{"formula": "CuPdO₂", "sg": "Pmna", "xc": "r2SCAN", "E_f [eV atom⁻¹]": -0.71}
{"formula": "UNiSb", "sg": "F-43m", "xc": "PBE", "ρ [g/cm^3]": 10.64, "cohesive energy (E_coh) [eV atom⁻¹]": 4.89, "density of states at the Fermi energy [per eV per atom]": 1.444}
{"formula": "KPd4F4", "sg": "Cmmm", "xc": "r2SCAN", "E_f [eV atom⁻¹]": -1.13}
{"formula": "BaLaCoO₄", "sg": "I4mm", "xc": "r²SCAN+U", "ρ [g/cm^3]": 6.74, "energy above the convex hull of competing phases [meV per atom]": 54, "density of states at the Fermi energy [per eV per atom]": 0.12}
{"formula": "SnCl₂", "sg": "P31m", "xc": "r²SCAN+rVV10", "ρ [g/cm^3]": 4.04, "energy above the convex hull of competing phases [meV per atom]": 31, "cohesive energy (E_coh) [eV atom⁻¹]": 3.19, "experiment": "SnCl2 (Pnma): cohesive energy = 3.13 eV per atom (heats of formation); SnCl2 (phase not stated): density = 3.95 g/cm³ (orthorhombic)"}
{"formula": "TlSbS2", "sg": "P-1", "xc": "r2SCAN", "modulus of rigidity [GPa]": 11, "modulus of elasticity in tension [GPa]": 28}
{"formula": "AlCrO₃", "sg": "R-3", "xc": "PBE", "ρ [g/cm^3]": 4.54, "energy above the convex hull of competing phases [meV per atom]": 25, "cohesive energy (E_coh) [eV atom⁻¹]": 5.84}
{"formula": "PbO", "sg": "P2₁3", "xc": "HSE06", "calculated lowest direct bandgap [eV]": 3.22, "experiment": "PbO (P4/nmm): smallest direct gap = 2.84 eV (300 K, optical absorption)"}
{"formula": "SrIn₂Te₂Br₂", "sg": "P3m1", "xc": "r²SCAN+rVV10", "atomic volume [A^3/atom]": 36.1}
{"formula": "CoCrCl4", "sg": "P21212", "xc": "r²SCAN+U+rVV10", "spin polarisation of the current along its most favourable direction [%]": 0.0, "maximum altermagnetic spin splitting [eV]": 0.00, "average altermagnetic spin splitting [eV]": 0.000, "energy of the lowest non-altermagnetic order relative to the lowest altermagnetic order [meV per magnetic atom]": -8.5}
{"formula": "Nb₂Ni₃Ga", "sg": "P6₃/mmc", "xc": "r2SCAN", "ρ [g/cm^3]": 8.96, "cohesive energy (E_coh) [eV atom⁻¹]": 5.28, "density of states at the Fermi energy [per eV per atom]": 0.90}
{"formula": "CsCl-type PtAl", "xc": "r2SCAN", "incompressibility [GPa]": 205}
{"formula": "Mg2ZnP2", "sg": "P3m1", "case": "start: r²SCAN", "xc": "GW (G0W0 from r²SCAN)", "calculated electronic band gap [eV]": 1.90}
{"formula": "Zr2Bi", "sg": "C2/m", "xc": "PBE", "E_f [eV atom⁻¹]": -0.33}
{"formula": "Heusler Co2HfSn", "sg": "Fm-3m", "xc": "PBE", "highest magnetic moment on any atom [μ_B]": 1.08, "volume magnetization μ0M [T]": 0.38, "magnitude of the spin polarisation P at the Fermi energy [%]": 100, "energy by which FM order is favored over the best competing order [meV per magnetic atom]": 70, "experiment": "saturation moment per atom = 0.388 μB (L2_1)"}
{"formula": "CeRu₂Ag", "sg": "P4/mmm", "xc": "PBE", "ρ [g/cm^3]": 10.44, "energy above the convex hull of competing phases [meV per atom]": 120, "cohesive energy (E_coh) [eV atom⁻¹]": 5.17, "density of states at the Fermi energy [per eV per atom]": 0.96}
{"formula": "Rb₂CdI₄", "sg": "Fd-3m", "xc": "HSE06", "calculated electronic band gap [eV]": 3.56}
{"formula": "Li4GaSbO6", "sg": "C2", "xc": "r2SCAN", "atomic volume [A^3/atom]": 9.2}
{"formula": "Na₂MnZrSe₄", "sg": "I-4", "xc": "r2SCAN", "highest magnetic moment on any atom [μ_B]": 4.29, "volume magnetization μ0M [T]": 0.00, "energy by which FM order is favored over the best competing order [meV per magnetic atom]": -3.7}
{"formula": "Fe₂Se₃", "sg": "C2/m", "xc": "r2SCAN", "net spin moment [μ_B/atom]": 0.00}
{"formula": "Heusler Co2FeGe", "sg": "Fm-3m", "xc": "r2SCAN", "highest magnetic moment on any atom [μ_B]": 3.12, "volume magnetization μ0M [T]": 1.51, "magnitude of the spin polarisation P at the Fermi energy [%]": 100, "experiment": "saturation moment per atom = 1.385 μB (full-Heusler)"}
{"formula": "Gd₂ThSi₆", "sg": "P6/mmm", "xc": "r2SCAN", "E_f [eV atom⁻¹]": -0.58}
{"formula": "Rb3Na2Lu5O10", "sg": "R-3m", "xc": "HSE06", "calculated electronic band gap [eV]": 5.13}
{"formula": "LuRhIn", "sg": "Pnma", "xc": "r2SCAN", "E_f [eV atom⁻¹]": -0.81}
{"formula": "RhSn₄", "sg": "I4₁/amd", "xc": "PBEsol, harmonic", "lowest non-acoustic phonon frequency at Γ using the PBEsol functional (negative values denote imaginary modes) [cm^-1]": -28, "highest Γ-point phonon frequency without LO-TO splitting (PBEsol) [cm^-1]": 176, "lowest phonon frequency at cell-doubling q-points (PBEsol, negative if imaginary) [cm^-1]": -11, "GGA-PBEsol frequency of the leading phonon instability (negative, 0 if absent) [cm^-1]": -28, "maximum phonon frequency (PBEsol) [cm^-1]": 182}
{"formula": "V₃O₅(OH)", "sg": "Pmn2₁", "xc": "r2SCAN", "E_f [eV atom⁻¹]": -2.41}
{"formula": "CsK", "sg": "Fm-3m", "xc": "PBE", "calculated electronic band gap [eV]": 0.00}
{"formula": "BeWO₄", "sg": "I4₁/a", "case": "non-spin-polarized", "xc": "r2SCAN", "modulus of rigidity [GPa]": 120, "modulus of elasticity in tension [GPa]": 311}
{"formula": "TiNb₂C₃", "sg": "P-3m1", "xc": "r2SCAN", "net spin moment [μ_B/atom]": 0.00}
{"formula": "CuFeF6", "sg": "P21/c", "xc": "r2SCAN", "E_f [eV atom⁻¹]": -2.16}
{"formula": "antiperovskite Co₃ZnN", "xc": "r2SCAN", "net spin moment [μ_B/atom]": 0.71}
{"formula": "Tl2PdSe2", "sg": "Cmc21", "xc": "G0W0 with spin-orbit coupling", "calculated electronic band gap [eV]": 0.32}